Formula; Symmetry; System; Theory; Remark; Result; observed
Mg2ZnSTe2; Imm2, #44; -; DFT-r2SCAN; -; formation enthalpy -1.00 eV/atom; -
rubidium lithium zinc fluoride RbLiZnF6; P312, #149; uniaxial strain ε = +0.75% along [0001]; DFT-HSE06; -; lowest zone-center optical phonon frequency (negative if imaginary) -441.2 cm-1; -
HfSnO4; Cmmm; -4.5% biaxial strain in the (001) plane; DFT-HSE06; -; theoretical direct band gap 4.475 eV; -
InTeS; Cmcm, #63; at 1.5 gigapascals; DFT-PBEsol; -; lowest zone-center optical phonon frequency (negative if imaginary) -53.02 cm-1; -
CaGeTe2; R-3m, #166; at 3 gigapascals; r2SCAN0; -; theoretical direct band gap 2.688 eV; -
IrCu3 intermetallic; Pmmm, #47; -; DFT-r2SCAN; -; cell volume per atom 12.3 Å^3/atom; -
strontium silver lead chloride SrAg2PbCl6; R-3, #148; at 1.5 gigapascals; DFT-HSE06; -; theoretical E_g 4.48 eV; -
magnesium zinc oxide Mg4ZnO5; I4/m, #87; -; DFT-PBEsol; without LO-TO splitting; maximum zone-center phonon frequency (no LO-TO splitting) 522 cm-1; -
CsCd4P2As; P4/mmm; -; DFT-HSE06; -; formation enthalpy -0.26 eV/atom; -
LiAgGa2S4; I-42m; -; DFT-PBEsol; -; "lowest zone-center optical phonon frequency (negative if imaginary) 61.02 cm-1; ⟨ε_∞⟩ 6.092; polarization-averaged long-wavelength refractive index 2.468"; -
NbAsS; Immm, #71; uniaxial strain ε = -3% along [001]; DFT-r2SCAN; -; lowest zone-center optical phonon frequency (negative if imaginary) 49.04 cm-1; -
MgCeSn intermetallic; I4/mmm, #139; ε_biax = +1% in the (100) plane; LDA+SOC; -; "DOS near E_F (about ±0.2 eV) 3.370 states/eV per atom; maximum site-projected spin moment 0.683 μ_B; maximum absolute m_orb over all atomic sites 0.834 μ_B"; unstrained MgCeSn (Pnma): ordered moment 1.45 μB (for Ce, 2 K, neutron powder diffraction)
wurtzite GaP; P63mc, #186; at 2 gigapascals; DFT-HSE06; -; theoretical direct band gap 2.269 eV; GaP (wurtzite, P63mc): band gap 2.13 eV (nanostructure, 4 K)
gamma-GaSe; R3m; -; HSE06+D3; -; "lattice constant a 3.761 Å; cell parameter along the c axis 24.58 Å; calculated density 4.920 g/cm³; average nearest-neighbor distance ⟨d_NN⟩ 2.454 Å; minimum first-shell coordination distance d_min of Ga 2.449 Å; maximum distance from Ga to its first-shell neighbors 2.459 Å"; "a = 3.755, c = 23.92 Å (3-layer polytype); GaSe (hexagonal, layered): density 5.03 g/cm³"
MgB2C2; Pnnm, #58; at 15 gigapascals; DFT-PBEsol; -; cell volume per atom 8.2 Å^3/atom; -
Sc2HfNbGe2; P-4m2; -; DFT-PBEsol; -; bulk modulus K 111 GPa; -